Computed values

Within r2SCAN, Mn$_2$P$_2$Sr (space group P$\bar{3}$m1, No. 164) (remark: doubtful: it relaxed to a cell whose proportions differ from the given one's by over 8%) is found to have a volume of 22 Å³ per atom.

As measured, unstrained Si (Ia-3) has a volume of 18.26 Å³/atom (diffraction). silicon (Si) (space group Ia$\bar{3}$, No. 206) (+1.5% biaxial strain in the (110) plane) was studied in PET-OMat-S (machine-learned potential), where its volume equals 19 Å³ per atom.

Ag2In2SeSTe2 (space group P1) was studied in MACE-MPA-0+D3(BJ) (machine-learned potential), where its volume equals 30 Å³ per atom.

Nb4Ru3Al (space group P4/mmm) was studied in PET-OMAD-S (machine-learned potential), where its volume equals 16 Å³ per atom.

Within PBEsol, Sc3TaO (space group Pm-3m) is found to have a volume of 17 Å³ per atom.

GeTi$_2$Zn (space group I4/mmm, No. 139) was studied in rev-vdW-DF2, where its volume equals 15 Å³ per atom.

Within r2SCAN, InSiTe$_4$TlZn (space group I222, No. 23) (+1% uniaxial strain along [100]) is found to have a volume of 31 Å³ per atom.

CNbSiZr (space group P$\bar{3}$m1, No. 164) was studied in PET-MAD-S 1.6 (machine-learned potential), where its volume equals 15 Å³ per atom.

Within PET-OMAD-S+D3(BJ) (machine-learned potential), lithium indium oxide (LiInO$_2$) (space group R3m, No. 160) is found to have a volume of 11 Å³ per atom.

O$_6$Sc$_2$Sr$_3$ (space group I4/mmm, No. 139) was studied in optPBE-vdW, where its volume equals 15 Å³ per atom.

As measured, RuAl (Pm-3m) has a volume of 13.39 Å³/atom (diffraction). ruthenium aluminide (RuAl) (space group P2/m, No. 10) was studied in r2SCAN, where its volume equals 13 Å³ per atom.

BrTeY (space group Pmmn, No. 59) was studied in HSE06+D3, where its volume equals 35 Å³ per atom.

Au$_3$S$_3$SeV (space group R3m, No. 160) was studied in PBEsol, where its volume equals 24 Å³ per atom.

In experiments on WP (Pnma), the volume is 14.39 Å³/atom (diffraction). Within r2SCAN, MnP-type tungsten phosphide (space group Pnma, No. 62) is found to have a volume of 15 Å³ per atom.

Within OFR2, Cr$_3$FeMo$_2$ (space group R$\bar{3}$m, No. 166) (-3% uniaxial strain along [11-20]) is found to have a volume of 12 Å³ per atom.

Al$_2$SeSn (space group I$\bar{4}$2d, No. 122) (+3% biaxial strain in the (110) plane) was studied in r²SCAN+D3(BJ)-ATM, where its volume equals 28 Å³ per atom.

Within PBEsol, Ag2ZnPbS2Te2 (space group Fmm2) is found to have a volume of 27 Å³ per atom.

Si$_5$Sn$_3$ (space group R3m, No. 160) (at 4 GPa) was studied in MACE-MPA-0 (machine-learned potential), where its volume equals 24 Å³ per atom.

Within PBEsol, Mg$_2$O$_6$ScW (space group R3, No. 146) is found to have a volume of 11 Å³ per atom.

Ba$_4$Cl$_3$I$_2$Sb (space group Cm, No. 8) was studied in PET-OMat-S (machine-learned potential), where its volume equals 46 Å³ per atom.

MoS$_3$Se$_5$W$_3$ (space group P3m1, No. 156) (+2% biaxial strain in the (0001) plane) was studied in GFN1-xTB (tight binding) (remark: doubtful: it relaxed to a cell whose proportions differ from the given one's by over 8%), where its volume equals 19 Å³ per atom.

As measured, unstrained TaN (P-6m2) has a volume of 10.78 Å³/atom (diffraction). theta-tantalum nitride (+0.75% biaxial strain in the (10-10) plane) was studied in HSE06, where its volume equals 11 Å³ per atom.

Within r2SCAN, Ti3NbN4 (space group Pmm2) (remark: doubtful) is found to have a volume of 10 Å³ per atom.

Within SevenNet-l3i5+D3(BJ) (machine-learned potential), As$_2$BeK$_3$Rb (space group R3m, No. 160) is found to have a volume of 35 Å³ per atom.

AgAlPtRu (space group F$\bar{4}$3m, No. 216) was studied in r2SCAN, where its volume equals 15 Å³ per atom.

Within LDA, Ta3TiC4 (space group Pmmm) is found to have a volume of 11 Å³ per atom.

BaO$_6$PdSb (space group P312, No. 149) was studied in r2SCAN, where its volume equals 16 Å³ per atom.

Within r²SCAN+D3(BJ), HfS$_6$Zr$_2$ (space group P$\bar{3}$1m, No. 162) is found to have a volume of 23 Å³ per atom.

Within HSE06, AlBaCuSi$_2$ (space group I$\bar{4}$m2, No. 119) is found to have a volume of 20 Å³ per atom.

Within PET-OMAD-S (machine-learned potential), Al2SiS (space group I-42d) is found to have a volume of 22 Å³ per atom.

Within BEEF-vdW, Hf$_2$N$_6$NbTi$_3$ (space group P$\bar{3}$m1, No. 164) is found to have a volume of 11 Å³ per atom.

In the lab, BaO2 (I4/mmm) shows a volume of 16.52 Å³/atom (diffraction). CaC2-type barium peroxide was studied in OFR2, where its volume equals 16 Å³ per atom.